Simulation summary

Mg3VCo4 (space group R-3m) by PBEsol -> cell volume per atom 13 Å3/atom
TiAg<sub>2</sub>Al<sub>5</sub> (space group I4/mmm, tetragonal) by PBEsol -> C33 142.0 GPa, C44 65.52 GPa, VRH Poisson's ratio 0.262, polycrystalline longitudinal sound velocity 6.045 km s⁻¹, polycrystalline shear wave velocity 3.435 km s⁻¹, Debye temperature derived from elastic moduli 452.9 K
Ba<sub>2</sub>CaNbS<sub>6</sub> (space group C2/m, monoclinic) by r2SCAN -> mass density 3.849 g cm⁻³, average nearest-neighbor distance ⟨d<sub>NN</sub>⟩ 2.611 Å, lattice constant a 12.36 Å, unit-cell parameter b 6.859 Å, c 7.459 Å, interaxial angle β in the conventional cell 125.0 °
TiNbCu<sub>8</sub> (space group P4/m, tetragonal) by MACE-MPA-0 (machine-learned potential) (remark: without LO-TO splitting) -> top zone-centre optical mode 232 cm-1
K3Na6SbAs2O12 (space group I222) by HSE06 -> calculated minimum direct band gap 4.867 eV
ZrPdHg<sub>2</sub> (space group P4/mmm, tetragonal) by PBEsol+DMFT -> calculated bandgap 0.0 eV
KLaI<sub>4</sub> (space group P4/mmm, tetragonal) by HSE06 -> C44 3.99 GPa, VRH Poisson's ratio 0.311, polycrystalline longitudinal sound velocity 2.610 km s⁻¹, polycrystalline shear wave velocity 1.368 km s⁻¹, Debye temperature derived from elastic moduli 129.3 K
Co<sub>3</sub>Pt<sub>4</sub>Cu<sub>5</sub> (space group P3m1, trigonal), -0.75% uniaxial strain parallel to [11-20] by PBEsol -> average transverse strain 0.226 %
Eu<sub>2</sub>Pt (space group Fm-3m, cubic) by SevenNet-l3i5 (machine-learned potential) -> bulk modulus 46 GPa
SrV<sub>2</sub>MoO<sub>8</sub> (space group C2/m, monoclinic), -2.25% isotropic strain within the (010) plane by mTASK -> total magnetic moment per atom 0.2 μ_B/atom
Ti<sub>4</sub>SnS<sub>7</sub>Se<sub>3</sub> (space group P3m1, trigonal), at the lattice parameters of Hf<sub>4</sub>SnS<sub>7</sub>Se<sub>3</sub> by vdW-DF3-opt2 -> calculated bandgap 0.2 eV
RbScTe<sub>2</sub> (space group R-3m, rhombohedral) by AM05 -> direction-averaged hole mass m<sub>h</sub> (harmonic mean) 0.277 m_0, isotropic shear modulus μ (Hill approximation) 18.21 GPa, aggregate Young's modulus Y (VRH) 45.48 GPa, C11 55.36 GPa, C12 15.67 GPa
rock-salt KBr (space group Fm-3m), -1.5% uniaxial strain along [111] by evGW0@r2SCAN -> calculated minimum direct band gap 7.718 eV; vs measured: unstrained KBr (rock-salt, Fm-3m): band gap = 7.5 eV (approximate)
tetragonal CrCuBaAs₂ (space group I4̄m2, no. 119), ferromagnetic alignment by HSE06 -> calculated bandgap 0.0 eV
Ag<sub>2</sub>AlGaS<sub>4</sub> (space group I-4, tetragonal) by MS2 (remark: doubtful: it includes the strain energy of another functional's geometry) -> heat of formation -0.7 eV per atom
TiNiSi<sub>2</sub> (space group P4/mmm, tetragonal) by PBEsol -> lowest zone-center optical phonon frequency (negative if imaginary) 61.76 cm-1
Nb<sub>3</sub>SnO<sub>8</sub> (space group P2, monoclinic) by PBEsol -> heat of formation -2.4 eV per atom
Y<sub>2</sub>As (space group P4/nmm, tetragonal) by r2SCAN -> heat of formation -1.1 eV per atom
RbCaSbI<sub>6</sub> (space group P312, trigonal) by PBEsol -> heat of formation -1.2 eV per atom
Sc<sub>4</sub>Ir<sub>3</sub> (space group R-3m, rhombohedral) by PBEsol -> cell volume per atom 18 Å3/atom
Pd<sub>5</sub>CuP (space group P4/mmm, tetragonal) by r2SCAN -> mass density 10.19 g cm⁻³, average nearest-neighbor distance ⟨d<sub>NN</sub>⟩ 2.502 Å, lattice constant a 3.891 Å, c 6.748 Å, avg. 1NN shell distance (Pd site) 2.617 Å
Hf<sub>3</sub>TaBi<sub>2</sub>As<sub>2</sub> (space group P3m1, trigonal), at the lattice parameters of Hf<sub>3</sub>ZrBi<sub>2</sub>As<sub>2</sub> by HSE06 -> calculated bandgap 0.0 eV
cesium magnesium fluoride (space group Pm-3m, cubic), initial space group P4/mbm by r2SCAN+D3(BJ)-ATM -> cell volume per atom 15 Å3/atom
BaPbAl<sub>4</sub>S<sub>8</sub> (space group P422, tetragonal), +1.5% isotropic strain within the (100) plane by HSE06 -> c 5.997 Å, mass density 3.373 g cm⁻³, average nearest-neighbor distance ⟨d<sub>NN</sub>⟩ 2.394 Å, shortest Al–neighbor distance in the first coordination shell 2.254 Å, maximum distance from Al to its first-shell neighbors 2.280 Å, ε<sub>⊥</sub> (normal to the (100) plane) -0.997 %
Sc<sub>2</sub>CoAlO<sub>6</sub> (space group R3, rhombohedral) by r2SCAN (remark: doubtful) -> calculated bandgap 2.1 eV
Au (space group Fm-3m) by r2SCAN -> imaginary part of the refractive index at 193 nm 1.284
FeInO<sub>4</sub> (space group P2<sub>1</sub>/c, monoclinic) by r2SCAN -> density of electronic states g(E) within roughly 0.4 eV on either side of the Fermi level 0.134 states/eV per atom, spin polarization near the Fermi level -34.67 %, largest local magnetic moment (spin contribution) 2.490 μ_B
Pd<sub>2</sub>CuSn (space group P4/mmm, tetragonal), at the lattice parameters of Pd<sub>2</sub>AgSn by HSE06 -> calculated bandgap 0.0 eV
C<sub>17</sub>H<sub>22</sub>B<sub>10</sub> (space group P-1, triclinic), at a pressure of 1 GPa by rVV10 -> unit-cell parameter b 11.52 Å, mass density 1.338 g cm⁻³, average nearest-neighbor distance ⟨d<sub>NN</sub>⟩ 1.170 Å, shortest B–neighbor distance in the first coordination shell 1.178 Å, maximum distance from B to its first-shell neighbors 1.190 Å; vs measured: C17H22B10 (P-1): a = 6.971, b = 11.76, c = 12.98 Å (single crystal, 293 K, single-crystal X-ray diffraction, on the paper's own axes)
Hf<sub>4</sub>C<sub>3</sub>Se (space group Cmmm, orthorhombic) by r2SCAN -> Debye temperature derived from elastic moduli 460.6 K
Ag<sub>3</sub>AuIn<sub>8</sub> (space group I4/m, tetragonal) by r2SCAN -> relative energy vs. P422 ordering 0.659 meV/atom
UIrAl (space group P-62m, hexagonal) by PBEsol -> heat of formation -0.5 eV per atom